Co3 Ir1 in #123; GGA-PBE; D(E) averaged from about 0.2 eV below to about 0.2 eV above E$_F$: 1.369 states/eV per atom; average Fermi velocity: 2.941 10⁵ m/s; spin polarization around the Fermi energy: -18.28 %; largest single-site spin moment (m$_{max}$): 1.724 μ_B
Ge1 Pb1 Si14 in #111, +1% isotropic strain within the (100) plane; GGA-PBEsol; lattice parameter c: 11.17 Å; density ρ: 3.270 g cm⁻³; mean NN distance: 2.387 Å; shortest Ge–neighbor distance in the first coordination shell: 2.393 Å; maximum first-shell Ge–neighbour separation r$_{max}$: 2.393 Å; ε$_{zz}$ (z normal to the (100) plane): -0.862 %
β-tellurium trioxide; r2SCAN meta-GGA; calculated band gap: 1.77 eV [experiment: band gap = 3.25 eV (VF3-type rhombohedral (phase I, beta-TeO3), powder)]
ordered Hf$_{0.75}$Zr$_{0.25}$O$_2$ in #25, -0.8% isotropic strain within the (100) plane; HSE06@PBE; calculated smallest direct gap: 6.482 eV
2H-PbI2 in P-3m1, -3.6% biaxial strain in the (0001) plane, other dimensions held; MS2; calculated smallest direct gap: 2.331 eV [experiment: unstrained PbI2 (P-3m1): band gap = 2.32 eV (298 K, direct)]
Au1 Bi1 Pd1 Sn1 in #156; GGA-PBEsol; basal-plane ρλ: 9.569 10⁻¹⁶ Ω m²; ρλ along the c-axis: 13.90 10⁻¹⁶ Ω m²
As1 Mn1 Sb1 V1 in #156; PET-OMat-S (machine-learned potential); lowest Γ-point phonon frequency excluding acoustic modes (imaginary reported as negative): 145.9 cm-1
Mg5LaY4 in P4/mmm; r2SCAN meta-GGA (remark: doubtful: it includes the strain energy of another functional's geometry); formation energy from the elements: -0.12 eV atom⁻¹
Al3 As2 P1 in #156; TPSS (remark: doubtful: it includes the strain energy of another functional's geometry); formation energy from the elements: -0.54 eV atom⁻¹
ordered W$_{0.5}$Mo$_{0.5}$Si$_2$ in #3, +3% isotropic strain within the (001) plane; GGA-PBEsol; mean in-plane normal stress in the tension-positive convention: 11.28 GPa
AgPt3B in P6/mmm; PW91; formation energy from the elements: -0.21 eV atom⁻¹
Co1 Mg5 O6 in #156; DFT-LDA; magnetization M: 0.25 Bohr magnetons per atom
Ge1 O2 Zn1 in #99; rev-vdW-DF2; lowest Γ-point phonon frequency excluding acoustic modes (imaginary reported as negative): 56.44 cm-1
Tl4AgInH8 in Cmmm, on the lattice of Cs4AgInH8; GGA-PBE; mean NN distance: 2.089 Å; average nearest-neighbor distance at the 8-coordinate Tl site: 3.277 Å
MnB2 in P6/mmm, +0.75% biaxial strain in the (0001) plane; AM05; magnetization M: 0.00 Bohr magnetons per atom [experiment: unstrained MnB2 (AlB2 type, P6/mmm): saturation moment per atom = 0.0833 μB (bulk magnetic measurements)]
Co3 Ge2 Si1 Ta3 in #174; GGA-PBEsol; formation energy from the elements: -0.50 eV atom⁻¹